Calculated properties

When Na3SrBiO5 in P-1 is calculated with r2SCAN, the net magnetic moment μ is 0.00 μ_B/atom. We ran a Pourbaix diagram (r2SCAN, with tabulated energies of ions and oxides) on tetragonal AgOSeY in P4/nmm and found that its maximum percentage of non-O, non-H atoms lost to dissolution or gas evolution at pH 7 from −0.7 to 0.7 V is 67 %, its volume of oxygen-bearing solid products relative to the original volume at the maximum Pourbaix decomposition energy (pH 7, −0.7 to 0.7 V) is 0.0 and its worst-case Pourbaix instability (pH = 7, E = −0.7 to 0.7 V) is 0.38 eV per atom. When triclinic AlCrO7V in P1 (element: Li) is calculated with r2SCAN, the mean binding energy of lithium atoms occupying interstitial voids is 3.60 eV per atom, the average lithium insertion voltage is 3.60 V, the volumetric swelling on lithium uptake is -2.1 %, the incorporated Li content x (atoms/f.u.) is 1 and the decomposition energy after filling with lithium (negative if stable) is 57 meV per atom. We ran r2SCAN on rhombohedral AgBiHf2O6 in R3 and found that its density is 9.47 g cm⁻³ and its crystal binding energy relative to isolated atoms is 6.05 eV per atom. When ScPtP in Pnma is calculated with r2SCAN, the enthalpy of formation is -1.35 eV per atom. We ran HSE06 on Li2TiN2 in C2/c and found that its mean atomic volume is 8.7 Å^3/atom. When tetragonal O3PTl in P-421c is calculated with r2SCAN+rVV10, the mean atomic volume is 15.5 Å^3/atom. When orthorhombic AuTeTl in Pmma is calculated with rev-vdW-DF2, the enthalpy of formation is -0.17 eV per atom. We ran r2SCAN on hexagonal N2ScV in P63/mmc and found that its modulus of rigidity is 197 GPa and its elastic modulus is 477 GPa. We ran PBE on tetragonal AuMn2 in I4/mmm and found that its calculated electronic band gap is 0.00 eV. When it is measured, the band gap is 0 eV (tetragonal I4/mmm, metallic, no gap). When monoclinic Ni2O3 in Cc is calculated with r2SCAN+U, the net magnetic moment μ is 0.40 μ_B/atom. We ran r2SCAN on trigonal GeO6PdTe in P312 and found that its calculated E_g^dir is 1.96 eV.